{"formula": "Al2SbAs", "sg": "P4/mmm", "case": "[110] axis strained uniaxially by -1.2%", "xc": "GGA-PBEsol", "N(E) within ~0.2 eV of EF [states/eV per atom]": 0.513, "E(ε) − E(0) [meV/atom]": 1.332, "σ (uniaxial, tension positive) [GPa]": -1.723}
{"formula": "silver aluminum oxide", "sg": "P63/mmc", "xc": "PET-OMat-S+D3(BJ) (machine-learned potential)", "average lattice thermal conductivity at 300 K [W/m-K]": 43.35, "lattice thermal conductivity perpendicular to the c axis at 300 K [W/m-K]": 47.05, "c-axis lattice thermal conductivity at 300 K [W/m-K]": 35.96, "mean κ_lat of the monoisotopic crystal at T = 300 K [W/m-K]": 44.00}
{"formula": "ScGaAl2N4", "sg": "R3m", "case": "+0.75% biaxial strain in the (0001) plane", "xc": "AM05", "calculated lowest direct bandgap [eV]": 2.729}
{"formula": "ZrIn3", "sg": "I4/mmm", "case": "-1.2% biaxial strain in the (001) plane", "xc": "HSE", "remark": "without LO-TO splitting", "highest Γ-point phonon frequency [cm⁻¹]": 197}
{"formula": "Ag2AlBS4", "sg": "I-4", "case": "(001) in-plane biaxial strain of +1.5%, no out-of-plane cell relaxation", "xc": "PBEsol0", "calculated lowest direct bandgap [eV]": 3.861}
{"formula": "chromium diboride", "sg": "R-3m", "xc": "RPA@r²SCAN", "formation energy [eV/atom]": -0.37, "observed": "CrB2 (C32, hexagonal, P6/mmm): formation enthalpy -0.448 eV/atom"}
{"formula": "InGa3N4", "sg": "Amm2", "case": "(001) plane strained biaxially by -2%", "xc": "DD-r²SCANH", "calculated bandgap energy [eV]": 2.11, "observed": "In0.25Ga0.75N (alloy, wurtzite, P63mc): band gap 2.71 eV (film, spectroscopic ellipsometry)"}
{"formula": "Cs2Al2P2S", "sg": "C2/m", "case": "(001) plane strained biaxially by +2%", "xc": "PET-OMat-S (machine-learned potential)", "cell volume per atom [Å³ per atom]": 29.3}
{"formula": "Sb2AsS2", "sg": "C2/m", "xc": "DFT-LDA", "remark": "doubtful: it includes the strain energy of another functional's geometry", "formation energy [eV/atom]": -0.23}
{"formula": "B4NAs3", "sg": "Amm2", "xc": "HSE", "calculated lowest direct bandgap [eV]": 0.342}
{"formula": "Ag2AsS3", "sg": "Imm2", "case": "(100) in-plane biaxial strain of -4.5%, no out-of-plane cell relaxation", "xc": "DFT-LDA", "remark": "doubtful: the average over energy may be far from the value at the Fermi level itself, and can even change the other way", "N(E) within ~0.2 eV of EF [states/eV per atom]": 0.496}
{"formula": "HgZn4Te5", "sg": "I-4m2", "case": "at p = 4 GPa", "xc": "HSE", "remark": "without LO-TO splitting", "highest Γ-point phonon frequency [cm⁻¹]": 212}